LAK predicts that rhombohedral SnTiCd2O6 (R3) (+2% biaxial strain parallel to (0001)) has a CBM effective mass of 0.37 m_0.
r²SCAN predicts that TiSiO4 (F-43m) (at 5 GPa) has a V/N of 20 Å3/atom.
GW (G₀W₀@PBE) gives rhombohedral AlInO3 (R3m) (-3% biaxial strain parallel to (11-20)) a computed band-gap energy of 4.1 eV.
GGA-PBEsol gives hexagonal rhenium diboride a (ρλ)_c of 6.221 10⁻¹⁶ Ω m².
MACE-MPA-0 (machine-learned potential) predicts that rhombohedral SnZn2SiO6 (R3) (-1.2% biaxial strain parallel to (0001)) has a V/N of 10 Å3/atom.
PET-OMat-S (machine-learned potential) predicts that orthorhombic Ni3PtGe4 (Cmmm) has a V/N of 14 Å3/atom.
In the lab, unstrained SrTiO3 (cubic perovskite, Pm-3m) shows a highest zone-centre phonon of 546.1 cm⁻¹ (single crystal, 300 K, FTIR reflectivity). PET-MAD-S 1.6 (machine-learned potential) gives cubic SrTiO3 (Pm-3m) (+2% uniaxial strain along [110], other dimensions held) (remark: without LO-TO splitting) a top zone-centre optical mode of 510 cm⁻¹.
As measured, ScN (Fm-3m) has a band gap of 0.9 eV. HSE gives h-ScN (P63/mmc) a computed band-gap energy of 1.5 eV.
rVV10 predicts that orthorhombic ordered Sn0.5Ge0.5Te (Pmn21) has a maximum first-shell bond length around tellurium of 3.044 Å.
GGA-PBEsol predicts that tetragonal Zn2Na2CSe (P4mm) (-2.4% strain applied along the [001] axis) (remark: doubtful) has a length of lattice vector c of 6.880 Å, a minimum first-shell distance around Na of 2.792 Å and a maximum first-shell bond length around sodium of 3.006 Å.
PET-OMat-S (machine-learned potential) gives tetragonal NbScSi4 (I4/mmm) a V/N of 18 Å3/atom.
PET-OMAD-S (machine-learned potential) predicts that SrHf5 (P2/m) (+1.5% uniaxial strain along [010]) has a V/N of 24 Å3/atom.
GGA-PBEsol predicts that cubic PbZrBa2O6 (Fm-3m) has a CBM effective mass of 0.37 m_0.
GGA-PBE gives tetragonal ordered GeSe0.5S0.5 (P4/mmm) a C44 of 33.64 GPa, a Poisson's ratio νH in the Hill approximation of 0.191, a polycrystalline longitudinal sound velocity of 5.023 km/s, an aggregate shear-wave velocity VS of 3.106 km/s and a Debye characteristic temperature from elastic data of 366.3 K.
GGA-PBEsol gives cubic ordered Cs0.75Rb0.25 (Fm-3m) (+2% biaxial strain parallel to (111)) a density of states N(E) averaged over approximately EF ± 0.2 eV of 1.076 states/eV per atom, an average Fermi velocity of 4.499 10⁵ m/s, a ΔE vs. the undeformed cell of 1.305 meV/atom and a mean in-plane normal stress in the tension-positive convention of 0.099 GPa.
PET-MAD-S 1.6 (machine-learned potential) gives orthorhombic Ta2KAgS6 (Cmmm) a lowest ω_opt(Γ) (< 0 if imaginary) of -121.3 cm⁻¹.
LDA predicts that orthorhombic NiCoGe2 (Pmn21) (+1% biaxial strain parallel to (001)) has a V/N of 13 Å3/atom.
GGA-PBEsol gives Sn4C3Ge (P-4m2) a density of states N(E) averaged over approximately EF ± 0.2 eV of 0.174 states/eV per atom.
As measured, ZrBa2S4 (I4/mmm) has a = 4.854, c = 15.911 Å (single crystal, 100 K, single-crystal X-ray diffraction). GGA-PBEsol predicts that Ruddlesden-Popper ZrBa2S4 has an a-axis lattice constant of 4.934 Å, a length of lattice vector c of 15.66 Å, a crystal density of 4.305 g/cm3, an average nearest-neighbor distance of 2.662 Å, a minimum first-shell distance around Zr of 2.467 Å and a maximum first-shell bond length around zirconium of 2.561 Å.
PBE+D3(BJ) predicts that orthorhombic Mo2WNbSe8 (Imm2) has a maximum first-shell bond length around selenium of 2.583 Å.
LDA predicts that tetragonal Sn2CaPbO6 (P4/mmm) (remark: doubtful) has a directionally averaged hole effective mass (harmonic mean) of 1.674 m_0.
GGA-PBEsol predicts that a 2D sheet of HgPbSe2 (biaxial strain ε∥ = -1.5%) has a CBM effective mass of 0.08 m_0.
PET-OMAD-S (machine-learned potential) gives rhombohedral Ge4SnSeTe4 (R3m) a heat of formation of -0.2 eV per atom.
GGA-PBEsol predicts that rhombohedral PtRh (R-3m) (-0.8% biaxial strain parallel to (0001)) has an εzz (z normal to the (0001) plane) of 0.686 %.
GGA-PBE predicts that rhombohedral ordered Ge0.2Si0.8 (R3m) (-1.5% biaxial strain parallel to (0001)) has a directionally averaged hole effective mass (harmonic mean) of 0.198 m_0.
GGA-PBE gives hexagonal K3Cl2Br (P-6m2) a heat of formation of -1.9 eV per atom.
GGA-PBE predicts that a 2D sheet of SnHfS2Se2 has a workfunction of 6.0 eV.
LDA predicts that monoclinic PtNbTe4 (P2/m) (remark: doubtful: it includes the strain energy of another functional's geometry) has a heat of formation of -0.3 eV per atom.
GGA-PBE gives cubic barium aluminum tantalate (Fm-3m) a CBM effective mass of 0.82 m_0.
SevenNet-0 (machine-learned potential) predicts that orthorhombic VHfN2 (Pmmm) (-2.25% biaxial strain parallel to (001)) has a ΔE vs. the undeformed cell of 19.73 meV/atom and a mean in-plane normal stress in the tension-positive convention of -14.38 GPa.
MACE-MPA-0 (machine-learned potential) predicts that orthorhombic Cd6B2C3O3 (Pmm2) has a heat of formation of 0.0 eV per atom.
GGA-PBE gives rhombohedral NbTaNa2O6 (R3) a V/N of 13 Å3/atom.